1. InB5N6 [Cm]: rev-vdW-DF2 calculated bandgap energy 2.31 eV
2. TaWTe4, 2D slab: MS2 calculated bandgap energy 0.00 eV
3. orthorhombic BiTaO4 [Cmmm, orthorhombic], using the BiVO4 cell parameters: PBEsol calculated bandgap energy 1.12 eV; vs experimental value: unstrained BiTaO4 (P-1): band gap 2.77 eV (powder, UV-visible diffuse reflectance)
4. orthorhombic ordered HfW0.5Mo0.5Si4 [Cmm2, orthorhombic], using the Ta2WMoSi8 cell parameters: LDA calculated bandgap energy 0.00 eV
5. monoclinic SnPtS4 [C2/m, monoclinic], +3% [001] uniaxial strain: rev-vdW-DF2 calculated bandgap energy 0.82 eV
6. monoclinic ordered Sn0.5Si0.5O2 [P21, monoclinic]: RPBE+D3 calculated bandgap energy 2.60 eV
7. rhombohedral NaNdS2 [R-3m, rhombohedral]: r2SCAN+D3(BJ)-ATM calculated bandgap energy 1.35 eV
8. Ti2Re2S7Se [P3m1]: PBE+D3(BJ) calculated bandgap energy 0.00 eV
9. tetragonal VW2MoSi8 [P4/mmm, tetragonal]: r²SCAN calculated bandgap energy 0.00 eV
10. alpha′-CoFe, under an applied pressure of 5 GPa: PBEsol calculated bandgap energy 0.00 eV; vs experimental value: CoFe (phase not stated) at ambient pressure: band gap 0 eV (metallic, no gap)
11. monoclinic ordered ScTa0.5Nb0.5O4 [P2, monoclinic], -0.75% [001] uniaxial strain: r2SCANh calculated bandgap energy 5.07 eV
12. cubic RbSrLaTeO6 [F-43m, cubic], -1.6% (111) biaxial strain: HSE06@PBE (remark: doubtful: the cells may differ in a second way, such as a distortion that only some of them made, so their differences needn't come from the stated change) calculated bandgap energy 4.81 eV
13. hexagonal LuRu3B2 [P6/mmm, hexagonal], -3% (0001) biaxial strain: LDA calculated bandgap energy 0.00 eV; vs experimental value: unstrained LuRu3B2 (P6/mmm): band gap 0 eV (a metal, no gap)
14. orthorhombic TaWN2 [Pmm2, orthorhombic], -1.5% (100) biaxial strain: PBE calculated bandgap energy 0.00 eV
15. trigonal Sc2GaN3 [P-3m1, trigonal], -0.75% (0001) biaxial strain: HSE06 calculated bandgap energy 1.92 eV
16. orthorhombic PbAs2S4 [Pnma, orthorhombic], +0.75% (010) biaxial strain: PBEsol0 (remark: doubtful: the k-points may have missed a band edge, or a crossing of bands) calculated bandgap energy 2.14 eV